Relaxed structures from a DFT study of O on F's site in AlF3 (R-3c)

They can include metastable forms and reference structures, such as a clean host or a free molecule. Learned potentials proposed many of the starting structures, and made any amorphous part.

A periodic cell (Al16F47O, charge +2, atomic moments summing to 0.9 μB), relaxed in r2SCAN with forces of up to 0.21 eV/Å left:
64
Lattice="-4.884 -8.4593 0 -9.768 0 0 -4.884 -2.8198 -8.323" pbc="T T T"
F -11.65 -5.639 -7.46
F -14.29 -9.907 -7.296
F -16.035 -8.091 -7.274
F -11.191 -8.131 -7.318
F -8.738 -7.448 -7.276
F -13.586 -7.331 -7.257
F -6.966 -5.627 -7.295
F -6.349 -3.194 -7.311
F -9.371 -9.955 -7.22
F -13.637 -4.019 -7.238
F -8.864 -3.85 -7.234
F -16.801 -10.698 -6.829
Al -9.782 -8.478 -6.252
Al -12.362 -4.702 -6.251
Al -14.613 -8.418 -6.238
Al -7.34 -4.246 -6.223
O -12.301 -2.79 -5.635
F -10.871 -4.604 -5.302
F -10.762 -9.52 -5.182
F -8.293 -8.863 -5.215
F -13.191 -8.801 -5.231
F -10.192 -7.057 -5.213
F -8.377 -5.303 -5.204
F -5.866 -4.604 -5.231
F -7.724 -2.831 -5.2
F -15.605 -9.488 -5.14
F -15.116 -7.069 -5.15
F -13.233 -5.525 -5.096
Al -7.321 -1.415 -4.159
Al -9.764 -5.692 -4.137
Al -4.962 -5.677 -4.089
Al -7.235 -9.669 -4.04
F -9.406 -4.246 -3.164
F -4.413 -4.208 -3.204
F -11.225 -2.485 -3.192
F -3.811 -1.76 -3.184
F -11.822 -8.468 -3.095
F -6.746 -8.322 -3.102
F -8.745 -6.753 -3.104
F -11.207 -6.023 -3.111
F -6.395 -5.829 -3.085
F -6.283 -2.457 -3.115
F -8.77 -1.773 -3.144
F -13.733 -6.728 -3.01
Al -12.241 -7.081 -2.055
Al -7.27 -6.972 -2.074
Al -9.768 -2.836 -2.101
Al -4.863 -2.841 -2.108
F -8.151 -8.196 -1.107
F -5.883 -3.96 -1.122
F -10.786 -3.873 -1.053
F -8.332 -3.199 -1.073
F -3.456 -3.186 -1.065
F -10.194 -1.405 -1.074
F -10.787 -7.489 -0.958
F -5.848 -7.306 -1.024
F -12.59 -5.682 -1.002
F -7.85 -5.696 -1
F -5.256 -1.41 -1.009
F -13.192 -8.166 -0.947
Al -9.535 -8.431 -0.148
Al -7.305 -4.291 -0.086
Al -12.205 -4.235 -0.002
Al -0.044 -0.015 -0.018

A periodic cell (Al16F47O, charge +2, atomic moments summing to 0.9 μB), relaxed in r2SCAN with forces of up to 0.37 eV/Å left:
64
Lattice="-4.884 -8.4593 0 -9.768 0 0 -4.884 -2.8198 -8.323" pbc="T T T"
Al -9.784 -11.256 -8.32
Al -14.678 -11.219 -8.261
F -16.073 -8.197 -7.364
F -11.169 -8.158 -7.359
F -11.641 -5.728 -7.397
F -8.729 -7.406 -7.25
F -6.916 -5.655 -7.275
F -13.611 -3.879 -7.265
F -8.777 -3.899 -7.308
F -14.158 -9.908 -7.231
F -9.312 -9.901 -7.232
F -13.621 -7.43 -7.247
F -6.293 -3.182 -7.25
F -11.241 -3.136 -7.128
Al -12.194 -4.458 -6.397
Al -14.686 -8.541 -6.282
Al -9.783 -8.461 -6.254
Al -7.345 -4.226 -6.251
F -13.316 -5.516 -5.421
F -15.313 -7.219 -5.261
F -15.777 -9.644 -5.234
F -10.83 -9.494 -5.227
F -10.183 -7.045 -5.212
F -8.374 -5.268 -5.217
F -10.912 -4.617 -5.164
F -5.855 -4.594 -5.165
F -7.73 -2.828 -5.186
F -8.375 -8.892 -5.143
F -13.332 -8.807 -5.125
O -12.753 -3.089 -4.822
Al -14.75 -5.896 -4.357
Al -12.22 -9.862 -4.163
Al -9.757 -5.658 -4.141
Al -7.288 -9.658 -3.989
F -13.283 -3.813 -3.779
F -8.689 -6.71 -3.162
F -13.624 -6.563 -3.19
F -6.16 -2.489 -3.187
F -11.801 -8.461 -3.099
F -6.749 -8.319 -3.072
F -11.169 -6.007 -3.095
F -6.234 -5.9 -3.095
F -9.398 -4.214 -3.131
F -11.209 -2.397 -3.091
F -8.695 -1.792 -3.065
F -3.855 -1.58 -2.947
Al -12.214 -7.037 -2.066
Al -7.325 -6.992 -2.032
Al -9.75 -2.819 -2.044
Al -4.968 -2.572 -1.896
F -5.89 -3.903 -1.165
F -13.279 -8.085 -1.081
F -8.389 -8.106 -1.06
F -12.684 -5.603 -1.086
F -7.829 -5.617 -1.073
F -10.818 -3.86 -1.052
F -3.525 -3.176 -1.091
F -5.936 -7.331 -0.963
F -8.341 -3.166 -0.992
F -10.187 -1.394 -1.026
F -10.833 -7.345 -0.946
F -5.517 -1.308 -0.904
Al -7.33 -4.295 -0.036
Al -12.217 -4.246 -0.001

A periodic cell (Al16F47O, charge +2, net moment 1 μB), relaxed in HSE06:
64
Lattice="-4.884 -8.4593 0 -9.768 0 0 -4.884 -2.8198 -8.323" pbc="T T T"
Al -17.089 -7.06 -8.321
F -11.627 -5.665 -7.461
F -14.294 -9.899 -7.302
F -16.014 -8.068 -7.272
F -11.178 -8.146 -7.33
F -8.729 -7.492 -7.283
F -6.996 -5.638 -7.284
F -13.609 -4.053 -7.267
F -6.342 -3.226 -7.325
F -9.384 -9.988 -7.192
F -13.562 -7.326 -7.228
F -8.862 -3.833 -7.23
F -16.772 -10.683 -6.854
Al -12.356 -4.732 -6.262
Al -9.779 -8.489 -6.249
Al -14.613 -8.414 -6.227
Al -7.342 -4.247 -6.223
O -12.294 -2.774 -5.735
F -10.889 -4.619 -5.303
F -10.77 -9.5 -5.168
F -8.302 -8.864 -5.188
F -13.201 -8.814 -5.226
F -10.179 -7.055 -5.23
F -8.385 -5.279 -5.194
F -5.875 -4.613 -5.231
F -7.698 -2.828 -5.204
F -15.622 -9.474 -5.135
F -15.104 -7.064 -5.136
F -13.239 -5.506 -5.088
Al -7.323 -1.416 -4.156
Al -9.77 -5.695 -4.144
Al -4.965 -5.665 -4.081
Al -7.235 -9.648 -4.016
F -9.436 -4.254 -3.16
F -4.419 -4.186 -3.214
F -11.221 -2.469 -3.197
F -11.852 -8.469 -3.093
F -6.729 -8.303 -3.096
F -8.738 -6.748 -3.114
F -11.208 -6.049 -3.13
F -6.389 -5.815 -3.067
F -6.271 -2.435 -3.108
F -8.76 -1.801 -3.146
F -3.796 -1.742 -3.145
F -13.734 -6.704 -3
Al -12.242 -7.081 -2.058
Al -7.274 -6.961 -2.072
Al -9.772 -2.838 -2.102
Al -4.864 -2.837 -2.1
F -8.162 -8.196 -1.123
F -5.903 -3.966 -1.146
F -10.802 -3.849 -1.053
F -8.344 -3.215 -1.065
F -3.478 -3.211 -1.052
F -10.186 -1.395 -1.091
F -10.783 -7.504 -0.973
F -5.86 -7.297 -1.006
F -12.555 -5.682 -1.006
F -7.866 -5.7 -0.994
F -5.255 -1.417 -0.987
F -13.204 -8.145 -0.948
Al -9.534 -8.426 -0.148
Al -7.303 -4.302 -0.086
Al -0.047 -0.017 -0.026

A periodic cell (Al16F47O, charge +2, net moment 1 μB), relaxed in DD-RSH-CAM with forces of up to 0.28 eV/Å left:
64
Lattice="-4.884 -8.4593 0 -9.768 0 0 -4.884 -2.8198 -8.323" pbc="T T T"
F -11.728 -5.658 -7.475
F -14.388 -9.882 -7.331
F -15.947 -7.956 -7.27
F -11.101 -8.045 -7.341
F -8.657 -7.614 -7.289
F -7.138 -5.64 -7.287
F -13.568 -3.992 -7.273
F -6.286 -3.332 -7.339
F -9.472 -10.005 -7.177
F -13.493 -7.417 -7.201
F -8.809 -3.729 -7.226
F -16.767 -10.694 -6.832
Al -9.769 -8.494 -6.25
Al -12.376 -4.729 -6.27
Al -14.612 -8.422 -6.228
Al -7.343 -4.249 -6.226
O -12.263 -2.772 -5.732
F -10.945 -4.713 -5.313
F -15.702 -9.39 -5.161
F -10.837 -9.387 -5.182
F -8.366 -8.957 -5.165
F -13.276 -8.942 -5.224
F -10.039 -7.051 -5.243
F -8.446 -5.164 -5.186
F -5.941 -4.738 -5.238
F -7.562 -2.83 -5.212
F -14.978 -7.087 -5.104
F -13.3 -5.388 -5.085
Al -7.317 -1.425 -4.159
Al -9.772 -5.69 -4.149
Al -4.963 -5.668 -4.074
Al -7.248 -9.639 -4.013
F -11.165 -6.162 -3.159
F -4.536 -4.179 -3.214
F -11.147 -2.359 -3.203
F -11.987 -8.476 -3.098
F -6.835 -8.294 -3.099
F -8.685 -6.634 -3.11
F -9.569 -4.263 -3.147
F -6.196 -2.32 -3.114
F -8.685 -1.928 -3.15
F -3.724 -1.826 -3.117
F -13.676 -6.604 -2.991
F -6.324 -5.902 -3.045
Al -12.236 -7.083 -2.062
Al -7.272 -6.957 -2.063
Al -9.77 -2.842 -2.103
Al -4.864 -2.838 -2.097
F -5.97 -3.87 -1.158
F -8.221 -8.104 -1.131
F -8.411 -3.316 -1.054
F -3.541 -3.332 -1.053
F -10.058 -1.387 -1.105
F -10.822 -7.609 -0.998
F -5.906 -7.397 -1.009
F -12.414 -5.687 -1.012
F -7.752 -5.704 -0.975
F -10.867 -3.729 -1.048
F -5.136 -1.433 -0.972
F -13.244 -8.047 -0.934
Al -9.539 -8.412 -0.15
Al -7.3 -4.299 -0.083
Al -12.201 -4.246 -0.001
Al -0.04 -0.024 -0.023
